Within r2SCAN, a phosphorus-on-arsenic substitution in Ti4AuAsN2 in #187 (sublattice concentration 1/4) is found to have a lattice parameter along the a axis of 3.098 angstrom, a c lattice constant of 12.51 angstrom, an average distance from the dopant site to its 6 nearest neighbors of 2.528 angstrom and a relative change in mean atomic volume of -0.686 %.
Within SOGGA, Cd4SnS5(100) surface in #139 (film 7.7 angstroms in thickness) is found to have a VBM depth below vacuum of 4.94 eV.
Within BEEF-vdW, Mg2RhCoSb2 in C2/c is found to have a DOS within ~0.4 eV of EF of 0.535 states/eV per atom, a spin polarisation near the Fermi level of 0.89 % and a highest spin moment of any atom of 0.877 Bohr magnetons.
The (100) surface of ThIrSi3 in I4mm (4.2 Å film) was studied in TASK, where its DOS within ~0.2 eV of EF equals 0.415 states/eV per atom.
Within PBEsol, a phosphorus-on-nitrogen substitution in Ca2PtAuN in #123 (sublattice concentration 1/8) is found to have a ΔE_sub of 1.11 eV.
In2AlAs2Sb in #119 was studied in PBEsol, where its lowest zone-centre optic mode frequency (negative when imaginary) equals 39.60 cm^-1.
Within PET-MAD-S 1.6 (machine-learned potential), ZrIrP(10-10) surface in #189 (film 16.6 angstroms in thickness) is found to have a surface energy γ of 2.30 J m-2.
Within PBEsol, Nb4V2Mo3(11-20) surface in #164 (film 4.5 angstroms in thickness) is found to have a work function Φ of 4.52 eV.
Within HSE06, BaIr(11-20) surface in #166 (film 8.7 angstroms in thickness) is found to have a DOS within ~0.2 eV of EF of 0.314 states/eV per atom, a spin polarisation near the Fermi level of -29.22 % and a highest spin moment of any atom of 0.552 Bohr magnetons.
A boron-on-carbon substitution (site 4 of 7) in Hf4Zr3C7 in #8 (sublattice concentration 1/21) was studied in r2SCAN, where its ΔE_sub equals 1.34 eV.
Pd2Ge3(001) surface in #62 (film 12.6 angstroms in thickness) was studied in vdW-DF2 (remark: doubtful: it includes the strain energy of another functional's geometry), where its surface energy γ equals 0.85 J m-2.
Au3Ga2Al(001) surface in #59 (film 15.7 angstroms in thickness) was studied in HSE06, where its DOS within ~0.2 eV of EF equals 0.239 states/eV per atom.
Within SevenNet-l3i5 (machine-learned potential), TiAl8 in #139 is found to have a second-order elastic constant C44 of 22.14 GPa, an isotropic Poisson ratio (VRH) of 0.404, a polycrystalline longitudinal sound velocity of 6.244 km/s, a polycrystalline transverse sound velocity of 2.502 km/s and a Debye temperature (elastic) of 334.3 K.
Within HISS+SOC, an isolated sheet of In2Ga2S3Te3 is found to have a computed largest Eg near the Fermi energy of 0.992 eV and a computed HOMO-LUMO gap of 0.992 eV.
A selenium-on-sulfur substitution in CdI2-type SiS2 in #164 (sublattice concentration 1/36) was studied in HSE12, where its computed largest Eg near the Fermi energy equals 2.365 eV and its computed HOMO-LUMO gap equals 2.365 eV.
Within r2SCAN, Cd substituting for Au in AuZnGe in F-43m (1 in 8) (remark: doubtful) is found to have a ΔE_sub of 0.95 eV.
Sn substituting for Lu in Lu2Si2O7 in C2/m (1 in 6) was studied in r2SCAN+D3(BJ), where its computed largest Eg near the Fermi energy equals 2.471 eV and its computed HOMO-LUMO gap equals 0.607 eV. In experiments on undoped Lu2Si2O7 (C2/m), the optical gap is 7.15 eV (10 K, exciton peak in synchrotron VUV luminescence excitation).
TbRh2Ge2(100) surface in #139 (film 8.2 angstroms in thickness) was studied in HSE06, where its computed band-gap energy equals 0.00 eV.
Li3PS4 in #121 was studied in DSH, where its computed band-gap energy equals 4.91 eV.
A neutral strontium monovacancy in SrPt2Cd4 in #136 (pure-element reservoirs, 28-atom supercell) was studied in PBEsol, where its formation energy E_f equals 3.75 eV.
Within r2SCAN, a gallium-on-germanium substitution (5-fold site) in BaPtGe3 in #107 (sublattice concentration 1/15) is found to have a ΔE_sub of -0.08 eV.
Within PBEsol, a bismuth-on-titanium substitution (next to 6 N) in Ti5Al2CN2 in #166 (sublattice concentration 1/20) is found to have a DOS within ~0.4 eV of EF of 0.454 states/eV per atom.
A neutral magnesium-on-palladium antisite in MgPdCuO4 in #74 (pure-element reservoirs, 28-atom supercell) was studied in r2SCAN, where its formation energy E_f equals -4.07 eV.
A chlorine-on-bromine substitution (site 2 of 2) in Rb2TaF2Br4 in #12 (sublattice concentration 1/16) was studied in r2SCAN+SOC (remark: doubtful: it includes the strain energy of another functional's geometry), where its ΔE_sub equals -0.41 eV.